With DFT-PBEsol, we obtain for titanium(IV) oxide(B) (C2/m) a lattice parameter along the a axis of 12.18 Å, a b-axis lattice constant of 3.734 Å, a cell parameter along the c axis of 6.537 Å, a mass per unit volume of 3.732 g/cm3, a mean nearest-neighbour distance of 1.852 Å and a ∠(a, c) of the conventional cell of 107.0 degrees. Experiment gives it a = 12.197, b = 3.754, c = 6.535 Å (on the paper's own axes) and a density of 3.73 g/cm³ (TiO2(B), monoclinic).
With DFT-PBE, we obtain for a sheet of SrPSe3 an electron affinity (EA) of 3.73 eV.
Calculations on a (100)-oriented AgBiCl2S surface (Cmcm) (6.0 Å film) with PET-OMat-S (machine-learned potential) yield a surface energy per unit area of 0.19 J/m².
Calculations on Mo-site Sc in ordered W0.75Mo0.25S2 (P-6m2) (1 in 4) with rVV10 (remark: doubtful: the moment doesn't fit the electron count, so bands are partly filled on this k-mesh) yield a total spin magnetic moment of the cell of 1.128 μ_B and a highest spin moment of any atom of 0.179 μ_B.